Simulation summary

gallium indium antimonide GaInSb2 (space group P3m1, #156) by r²SCAN => cell volume per atom 32.1 Å³ per atom
barium hafnium nitride BaHfN2 (space group R3m, #160), -2.4% equibiaxial strain in (0001) by HSE06@PBE => calculated minimum direct band gap 3.206 eV; vs experiment: unstrained BaHfN2 (P4/nmm): smallest direct gap = 2.18 eV (298 K, diffuse reflectance)
tungsten molybdenum nitride WMoN2 (space group P3m1, #156), -2% equibiaxial strain in (10-10) by GGA-PBE => unit-cell edge length c 6.232 Å, crystal density 10.85 g/cc, mean nearest-neighbour distance 1.972 Å, d_min(Mo–first shell) 1.977 Å, distance from molybdenum to the furthest atom in its first coordination sphere 2.052 Å, out-of-plane strain ε⊥ for the (10-10) orientation 3.148 %
cadmium(II) oxide (CdO), sheet by PW91 => calculated Eg 0.00 eV
FePtNi2 intermetallic (space group Pmmm, #47), +1.2% equibiaxial strain in (001) by AM05 => density of states within about 0.2 eV of the Fermi energy 1.103 states/eV per atom, average vF 2.606 10⁵ m/s, spin polarization near EF -57.06 %, largest atomic spin magnetic moment 2.833 μ_B
Ru5Ni (space group P-3m1) by SevenNet-l3i5 (machine-learned potential) => cell volume per atom 13.7 Å³ per atom
barium bismuth niobium oxide Ba2BiNbO6 (space group P4/mmm, #123) by GGA-PBEsol => density of states within about 0.2 eV of the Fermi energy 0.127 states/eV per atom
scandium indium nitride ScInN2 (space group R-3m, #166), -1.2% equibiaxial strain in (0001) by PET-OMat-S (machine-learned potential) => E(ε) − E(0) 4.452 meV/atom, mean in-plane normal stress in the tension-positive convention -4.918 GPa
lanthanum silver zinc arsenide LaAgZnAs2 (space group P3m1, #156), under +1.8% shear between [1-100] and [0001] by MACE-MPA-0 (machine-learned potential) => min. optical phonon freq. at Γ (imag. as negative) 60.08 1/cm
InGa4BN6 (space group P3m1, #156) by r²SCAN => harmonic average of the effective mass of holes over crystal directions 0.645 m_0
silver indium gallium sulfide Ag2InGaS4 (space group I-4, #82) by GGA-PBEsol => elastic constant C33 80.28 GPa, elastic constant C44 24.86 GPa, Poisson's ratio (Hill) 0.373, speed of sound (longitudinal, polycrystalline) 4.347 km s⁻¹, shear sound speed (polycrystalline) 1.959 km s⁻¹, Debye temperature ΘD from the average sound velocity 233.4 K
In2Fe2CSe (space group P4mm, #99), -0.8% equibiaxial strain in (001) by GGA-PBEsol => cell volume per atom 17.2 Å³ per atom